Calculated properties

| compound | symmetry | system | experiment | functional | remark | result |
|---|---|---|---|---|---|---|
| TbSeBr | Pmmn | - | - | HSE06 | 4f levels left out | theoretical Eg (direct) 3.18 eV |
| BaNi2Si | Pmmn | - | - | r2SCAN | - | particle elongation (Gibbs–Wulff construction) 1.02; equilibrium morphology flatness 1.89; area fraction of the dominant facet family in the Wulff shape 42 %; mean surface energy of the equilibrium morphology 0.86 J/m2; E_f of a 5 nm nanoparticle -0.318 eV/atom; sphericity of the equilibrium crystal shape 0.86 |
| La₄B₆O₁₅ | C2/c, No. 15 | - | - | r2SCAN | - | bulk modulus B0 158 GPa |
| La₂AuSi₃ | Fmmm, No. 69 | - | - | r2SCAN | - | heat of formation -0.9 eV/atom |
| Rb₃Mg₂Cl₇ | I4/mmm, No. 139 | - | - | a hybrid's calculation of manganese's light (HSE06 ΔSCF on r²SCAN+U's structure, scaled to measurement) | - | luminescence energy of divalent manganese 2.158 eV |
| BaPdF₄ | I4/mcm, No. 140 | - | density = 5.16 g/cm³ (KBrF4 type, X-ray) | HSE06 | - | theoretical Eg (direct) 3.83 eV; crystal density 5.05 g/cm³; energy above the convex hull of competing phases -25 meV atom⁻¹ |
| orthorhombic ruthenium diboride | - | face: (0 0 1) | - | r2SCAN | - | (001) surface energy (lowest-energy termination) 2.45 J/m2; Φ_(001) (most stable termination) 4.85 eV |
| SrAu₂In₂ | Pnma, No. 62 | (001) surface | - | r2SCAN | - | surface energy γ 0.8 J/m2 |